Calculated properties

orthorhombic tungsten(IV) telluride (-1.2% biaxial strain in the (001) plane) was studied in r2SCAN+D3(BJ), where its volume equals 25.7 Å³/atom. Ge3S2Se4 (P-3m1) was studied in rev-vdW-DF2, where its volume equals 21.9 Å³/atom. Within DFT (PBE), CrMnSi₂ (P2₁) (+2% uniaxial strain along [010]) is found to have a volume of 12.0 Å³/atom. Within DFT (PBE), NaLaZr₂O₆ (Imm2) is found to have a volume of 13.8 Å³/atom. Within MACE-MPA-0 (machine-learned potential), La₂MoN₂O₂ (P-6m2) is found to have a volume of 16.3 Å³/atom. Within r2SCAN meta-GGA, ordered Hg₀.₂Cd₀.₈Te (I-4) is found to have a volume of 35.3 Å³/atom. As measured, unstrained GaAs (F-43m) has a volume of 22.59 Å³/atom (diffraction). wurtzite gallium monoarsenide (-1% biaxial strain in the (10-10) plane) was studied in GFN1-xTB (tight binding), where its volume equals 23.7 Å³/atom. Within DFT (PBEsol), HfZrTiN₃ (Imm2) (-0.75% uniaxial strain along [100]) is found to have a volume of 10.9 Å³/atom. Within r2SCAN meta-GGA, Ti2VMoN2 (Imm2) (-1% uniaxial strain along [010]) is found to have a volume of 11.9 Å³/atom. Within DFT-LDA, ordered Mg₀.₅Zn₀.₅O (P3m1) is found to have a volume of 11.5 Å³/atom. PbSn₂C₃ (P3m1) (-2% uniaxial strain along [0001]) was studied in PBE+D3, where its volume equals 16.8 Å³/atom. Ti₂VCN₂ (Imm2) was studied in DFT (PBEsol), where its volume equals 9.2 Å³/atom. TaOS (Pmn2₁) was studied in DFT (PBEsol), where its volume equals 15.3 Å³/atom. When VNi3 (I4/mmm) is measured, the volume is 11.31 Å³/atom (diffraction). D022 VNi₃ (I4/mmm) was studied in MACE-MPA-0 (machine-learned potential), where its volume equals 11.3 Å³/atom. Experiment gives GeO2 (P3221) at ambient pressure a volume of 13.53 Å³/atom (diffraction). Within rigid-ion Morse (force field), alpha-quartz germanium oxide (P3₂21) (at 1.5 GPa) is found to have a volume of 15.2 Å³/atom. ordered W₀.₅Mo₀.₅S₁.₅Te₀.₅ (P3m1) (+2% biaxial strain in the (0001) plane) was studied in DFT-LDA, where its volume equals 19.1 Å³/atom.